Task: estimate the HSE06 hybrid DFT result for WFeIr2 (P4/mmm).
Answer: formation energy per atom 0.10 eV/atom

Q: What does PET-OMat-S (machine-learned potential) give for Hf6RuRh (I4/mmm)?
A: The formation energy per atom is -0.39 eV/atom.

Q: What does BLYP give for cubic LiZrIrSn (F-43m)?
A: The formation energy per atom is -0.72 eV/atom.

Q: What does PET-OMat-S (machine-learned potential) give for C49-titanium disilicide?
A: The formation energy per atom is -0.56 eV/atom.
In experiments on TiSi2 (Fddd), the formation enthalpy is -170.9 kJ/mol (powder, high-temperature calorimetry).

Q: What does N12 give for CaIn5O8 (F-43m)?
A: The formation energy per atom is -1.70 eV/atom.

Q: What does r2SCAN meta-GGA give for rhombohedral Sc4RhPt2Pd (R-3m)?
A: The formation energy per atom is -1.17 eV/atom.

Q: What does HSE06 hybrid DFT give for rhombohedral IrCu4Al2 (R-3m)?
A: The formation energy per atom is -0.21 eV/atom.

Q: What does HSE06 hybrid DFT give for tetragonal MgMnSTe (P4/mmm) (remark: not the ground state; doubtful: it includes the strain energy of another functional's geometry)?
A: The formation energy per atom is -0.92 eV/atom.